Calculations on SrAl$_{2}$ZrO$_{6}$ [R32] with PBE0 yield a calculated direct band gap of 5.887 eV.
With GFN1-xTB (tight binding), we obtain for a sheet of SnPt3S2Se6 (-1.6% uniaxial strain along a shortest lattice vector) a calculated direct band gap of 1.317 eV.
As measured, Mg0.25Zn0.75O (alloy, wurtzite, P63mc) has a band gap of 3.8 eV (film, 300 K, optical absorption). With WC, we obtain for ordered Mg$_{0.25}$Zn$_{0.75}$O [P3m1] (+2% (0001) biaxial strain) a calculated direct band gap of 1.143 eV.
Calculations on HfTiO4 [I41/amd] with WC yield a calculated direct band gap of 3.596 eV.
With HSE06@PBE, we obtain for α-Ge$_{3}$N$_{4}$ a calculated direct band gap of 3.736 eV.
With HSE06+D3(BJ)-ATM, we obtain for SnSiO4 [I41md] a calculated direct band gap of 4.313 eV.
Calculations on YAlSe$_{3}$ [R$\bar{3}$c] with r2SCAN yield a calculated direct band gap of 1.092 eV.
Calculations on Y$_{3}$GeN$_{3}$O$_{2}$ [Fmm2] with HSE06@PBE yield a calculated direct band gap of 3.749 eV.
Calculations on HfS$_{2}$ [P4$_{2}$/nmc] with HSE06@PBE yield a calculated direct band gap of 1.721 eV.
With PBEsol, we obtain for ZrTi$_{5}$N$_{4}$O$_{6}$ [Cm] (-1% (001) biaxial strain) a calculated direct band gap of 1.621 eV.
With r2SCAN, we obtain for Ba$_{2}$ZrTiO$_{6}$ [P4/mmm] (-2.4% (100) biaxial strain) a calculated direct band gap of 2.768 eV.
Calculations on SiGeC14 [Imm2] (+3% biaxial strain in the (001) plane) with HSE06@PBE yield a calculated direct band gap of 2.637 eV.